Calculated properties

CuBSSe (Cc, No. 9), (100) plane strained biaxially by -0.8% by DFT (PBEsol) → onset of the high-absorption region (α ≥ 10/μm) 2.601 eV, spectral reflectance at 589 nm 32.19 %, n(589 nm) 3.622, extinction coefficient at 589 nm 0.045, n(193 nm) 2.636, extinction coefficient at 193 nm 1.793
K₂PdBr₃Cl (Amm2, No. 38) by HSE06 hybrid DFT → onset of the high-absorption region (α ≥ 10/μm) 3.761 eV, spectral reflectance at 589 nm 8.316 %, n(589 nm) 1.810, extinction coefficient at 589 nm 0.000, n(193 nm) 1.682, extinction coefficient at 193 nm 0.259
GaAlTe₃ (Cmc2₁, No. 36) by r2SCAN+D3(BJ) → onset of the high-absorption region (α ≥ 10/μm) 2.182 eV, spectral reflectance at 589 nm 35.30 %, n(589 nm) 3.887, extinction coefficient at 589 nm 0.382, n(193 nm) 1.466, extinction coefficient at 193 nm 2.537
Rb2Ga2As2O (C2/m), on the lattice of Rb2In2As2O by r2SCAN meta-GGA → onset of the high-absorption region (α ≥ 10/μm) 1.656 eV, spectral reflectance at 589 nm 24.84 %, n(589 nm) 2.841, extinction coefficient at 589 nm 0.605, n(193 nm) 1.308, extinction coefficient at 193 nm 1.847
CdSiP₂ (P4̄m2, No. 115) by DFT (PBEsol) → onset of the high-absorption region (α ≥ 10/μm) 2.148 eV, spectral reflectance at 589 nm 34.97 %, n(589 nm) 3.842, extinction coefficient at 589 nm 0.431, n(193 nm) 1.179, extinction coefficient at 193 nm 2.621; vs experiment: CdSiP2 (I-42d): refractive index = 3.16 (at 1067 nm, in the basal plane, quoted index for the OPO signal beam)
ordered SnPtS₁.₅Se₂.₅ (Pm, No. 6) by r2SCAN+rVV10 → onset of the high-absorption region (α ≥ 10/μm) 1.619 eV, spectral reflectance at 589 nm 45.59 %, n(589 nm) 4.156, extinction coefficient at 589 nm 1.992, n(193 nm) 2.397, extinction coefficient at 193 nm 2.015
Al₈N₂AsP₃Sb₂ (C2, No. 5), fixed Ga₈N₂AsP₃Sb₂ cell by evGW0@PBEsol → onset of the high-absorption region (α ≥ 10/μm) 2.549 eV, spectral reflectance at 589 nm 30.07 %, n(589 nm) 3.429, extinction coefficient at 589 nm 0.008, n(193 nm) 1.812, extinction coefficient at 193 nm 2.523
ordered In₀.₅Ga₀.₂₅Al₀.₂₅N (Amm2, No. 38) by B3PW91 → onset of the high-absorption region (α ≥ 10/μm) 3.260 eV, spectral reflectance at 589 nm 18.03 %, n(589 nm) 2.476, extinction coefficient at 589 nm 0.003, n(193 nm) 2.614, extinction coefficient at 193 nm 0.740